Calculated properties

We ran DFT (PBE) on Ca₂MgPdHg [Imm2, No. 44] and found that its computed E_gap is 0.0 eV. We ran r2SCAN meta-GGA on cubic NiO (remark: not the ground state) and found that its atomic volume is 9 Å3/atom. In the lab, NiO (Fm-3m) shows a volume of 9.11 Å³/atom (diffraction). When TiSnS₄ [P-3m1, No. 164] is calculated with DFT-LDA (remark: without LO-TO splitting), the highest phonon wavenumber at q = 0 (without LO–TO splitting) is 377 cm^-1. When Ba₃Ge [P6₃/mcm, No. 193] is calculated with PBE+D3(BJ), the ρ_calc is 3.777 g cm⁻³, the mean nearest-neighbour (NN) spacing is 3.245 angstrom, the cell length a is 8.069 angstrom, the lattice constant c is 7.558 angstrom and the mean bond length between the Ge site and its 6 nearest neighbours is 3.245 angstrom. When Mo₆SnS₈ Chevrel phase (+1.6% strain applied along the [0001] axis) is calculated with revTPSS (remark: doubtful), the electronic DOS in a window of about ±0.4 eV centered on the Fermi energy is 0.459 states/eV per atom. We ran EAM (force field) on WRe₇ [Pmmm, No. 47] (-1.5% strain applied along the [100] axis) and found that its strain energy per atom is 4.228 meV/atom and its σ (uniaxial, tension positive) is -6.156 GPa. We ran DFT-LDA on ThO2 [Fm-3m] (+1% biaxial strain in the (001) plane) (remark: doubtful) and found that its mh* (harmonic average over directions) is 1.252 mₑ. When ThSi [P6₃/mmc, No. 194] (+1.5% strain applied along the [0001] axis) is calculated with DFT-LDA, the electronic DOS in a window of about ±0.2 eV centered on the Fermi energy is 0.438 states/eV per atom, the Fermi velocity averaged over the Fermi surface is 2.660 10⁵ m/s, the strain energy per atom is 3.886 meV/atom and the σ (uniaxial, tension positive) is 2.527 GPa.